Computed values

According to phonons at Γ and the response to a field (r2SCAN+rVV10), Ba4Bi2Te (I-42d) (temperature: 900, bands: hse06, carriers: electrons, doping: 19) has a DC dielectric constant specified in the AMSET settings of 18.7 and an effective polar phonon energy of 14 meV.

At the HSE06, on the structure from r2SCAN level, F8HoTa (Cccm) shows an ion-clamped dielectric constant from the HSE06 hybrid functional of 2.00.

According to r2SCAN meta-GGA, AsFeTa (F-43m) has a magnetic moment per atom of 0.00 μB/atom.

According to HSE06 hybrid DFT, LiGe2SbTe4 (R3m) has a calculated E_g (direct) of 1.09 eV.

At the r2SCAN+rVV10 level, the (10-2) surface of beta-SO3 (P21/c) shows an E_surf of 0.12 J m-2.

According to r2SCAN meta-GGA, Al4CO4 (Cmc21) has an enthalpy of formation of -2.51 eV/atom. Experiment gives Al4CO4 (Cmc21) a formation enthalpy of -2303 kJ/mol (powder, 298.15 K, vapour pressure measurements).

At the a learned potential, at 300 K with vibrations, on a structure that the potential relaxed and DFT didn't level, GeMgMnNi4Sn (F-43m) shows a mean atomic volume at T = 300 K from a machine-learned force field with lattice vibrations of 13.30 Å3/atom.

According to HSE06 hybrid DFT, AlCl2Te2Y (P2/c) has a calculated electronic band gap of 3.13 eV.

At the r2SCAN meta-GGA level, O4Ra2Si (C2/m) shows an enthalpy of formation of -3.09 eV/atom.

According to derived from perturbation theory for the dielectric response (r2SCAN), O10TaV3 (P4/n) has a maximum principal refractive index n_max of 2.47 and a maximum principal value of the vanadium Born effective charge tensor of 8.92 e.

According to r2SCAN meta-GGA, BaNb5O14Ta3 (Pmc21) has a modulus of rigidity of 120 GPa and a Young's modulus of elasticity of 299 GPa.

According to DFT (PBEsol), IrRuSnY (F-43m) has a magnetic moment per atom of 0.00 μB/atom.